DFT results

According to HSE06, stalderite (TlCuZn2As2S6) has a calculated band gap E_g of 2.1 eV.

At the DD-r2SCANH level, TbInF4 in P3m1, trigonal (remark: 4f levels left out) shows a calculated band gap E_g of 4.7 eV.

According to r2SCAN+rVV10, the (10-14) surface of LiVO3 in R-3 has a γ_surf of 0.6 J/m2.

At the r2SCAN+U level, MgNiP2O7 in P1, triclinic shows a modulus of elasticity in shear of 62 GPa and an E of 159 GPa.

At the HSE06 level, monoclinic vanadium dioxide in P21/c, monoclinic (temperature: 300) shows a HSE06-BTE ratio of four-phonon to total scattering for heat-conducting modes at T = 300 K of 9.1 % and a MFP below which phonons contribute 50% of κ_lat at 300 K (HSE06, BTE) of 8.9 nm.

At the r2SCAN level, Cs3Ag in P21/m, monoclinic shows a ΔH_f of 0.0 eV/atom.

According to r2SCAN+rVV10, InGa2As3 in I-4m2, tetragonal has a K_0 of 69 GPa.

At the HSE06 level, RhSbTe in P213, cubic shows a calculated E_g (direct) of 1.00 eV.

According to r2SCAN, the (114) YNiZnSi2 surface in I-4m2, tetragonal (no spin) has a γ_surf of 1.6 J/m2.

At the HSE06 level, CdInPS in P3m1, trigonal shows a calculated band gap E_g of 1.2 eV.

At the isotropic Eliashberg theory in r2SCAN level, Ti3Nb9AlSb3 in R3, rhombohedral shows a r2SCAN-based critical temperature within the isotropic Migdal–Eliashberg formalism of 16.3 K.

At the r2SCAN level, the (001) C11b niobium disilicide surface in I4/mmm, tetragonal shows a γ_surf of 1.7 J/m2.

At the HSE06+D3 level, As2Se2O7 in Imm2, orthorhombic shows an atomic volume of 17 Å³/atom.

At the r2SCAN level, LiAl2NbN4 in P2/m shows an atomic volume of 9 Å³/atom.

At the PBE0 level, Lu2HfO5 in Cmcm, orthorhombic shows a magnetic moment of 0.0 μB/atom.

At the HSE06 level, GeRe2O6 in P-31m, trigonal shows a calculated E_g (direct) of 1.08 eV and a calculated electronic band gap E_g with SOC included of 0.69 eV.

At the r2SCAN level, half-Heusler LiMgAs shows a magnetic moment of 0.0 μB/atom.

According to r2SCAN+D4, IrTe in R-3m has an atomic volume of 22 Å³/atom. In the lab, IrTe (P63/mmc) shows a volume of 18.09 Å³/atom (diffraction).

At the r2SCAN+U level, LaTi(BO3)2 in P21/m, monoclinic shows an atomic volume of 12 Å³/atom.

At the PBEsol level, Nb2Mo2C3 in C2/m shows a volumetric mass density of 8.29 g/cm3, a ΔE vs. competing phases of 37 meV/atom and a D(E_F) of 0.47 per eV per atom.

At the r2SCAN+rVV10 level, ordered Mg0.25Cd0.75Te in P-43m, cubic shows a volumetric mass density of 5.27 g/cm3, a ΔE vs. competing phases of 2 meV/atom and a cohesive energy (E_coh) of 2.61 eV/atom.

According to r2SCAN, ScAl18N17 in P3m1, trigonal has a reflectance difference between polarizations at 555 nm of 14 points.

According to LDA, Ba2ScPaO6 in C2/m, monoclinic has an ε(0) of 24.

At the G₀W₀@r2SCAN level, Al4Si in R-3m, rhombohedral shows a G0W0 quasiparticle lifetime of electrons 2 eV above the Fermi level of 12.2 fs, a λ_IMFP of electrons at an energy of 2 eV (G0W0) of 18.8 nm, a λ_IMFP of electrons at an energy of 5 eV (G0W0) of 4.2 nm, a τ_h at 2 eV (G₀W₀) of 13.0 fs and an inelastic mean free path (IMFP) of 2 eV holes from G₀W₀ of 18.1 nm.